Simulation summary

Calculations on the (010) surface of Pd4Ni2Si3 (Amm2) (5.3 Å film) with r2SCAN yield a DOS near EF (about ±0.2 eV) of 0.296 states/eV per atom.
With r2SCAN+D3(BJ), we obtain for a sheet of BiSbSTe2 (R3m) (3 layers) a calculated minimum direct band gap of 0.509 eV.
Calculations on neutral Va_P in zinc-blende AlP (#216) (54-atom cell, Al-rich growth conditions) with PBE+D3 (remark: doubtful: it includes the strain energy of another functional's geometry) yield a ΔEf of 3.03 eV.
Calculations on a neutral H interstitial in Ge7Si (Amm2) (32-atom cell, Ge-rich) with SevenNet-l3i5 (machine-learned potential) yield a ΔEf of 0.85 eV.
With PBEsol, we obtain for neutral Va_S in a sheet of ZrS2 (36-atom host supercell) a work function Φ of 5.17 eV.
Calculations on TiAl (#187) with PET-OMAD-S (machine-learned potential) yield a volume per atom of 16.0 A^3/atom.
With LDA, we obtain for ordered W0.25Mo0.75N (#164) a lattice parameter a of 2.821 Å and a c of 11.31 Å.
Calculations on hcp Pd with PET-OMAD-S (machine-learned potential) yield a volume per atom of 14.6 A^3/atom. Experimentally, Pd (Fm-3m) has a volume of 14.75 Å³/atom (diffraction).
Calculations on the (11-20) surface of Mg2SSe (R3m) (4.1 Å film) with PBE yield an average nearest-neighbor distance ⟨dNN⟩ of 2.409 Å, an extent of the slab's atomic coordinates along the surface normal of 2.557 Å and a shortest nearest-neighbor distance of 2.375 Å.
With PW91, we obtain for a (110)-oriented film of ordered Ta0.5Nb0.5C (approximately 11 Å thick, {100} in cubic notation, with titanium replacing the outermost niobium) a work function Φ of 3.63 eV.
Calculations on CuCr2S4 (I41/amd) with LDA yield a DOS near EF (about ±0.4 eV) of 0.422 states/eV per atom, a spin polarization around the Fermi energy of 75.25 % and a largest atomic spin magnetic moment of 2.676 Bohr magnetons.
With AM05, we obtain for Mn_Ni in NiCu2 (#225) (1/8 substitution) (remark: doubtful: the moment doesn't fit the electron count, so bands are partly filled on this k-mesh) a calculated highest occupied to lowest unoccupied eigenvalue gap of 0.000 eV.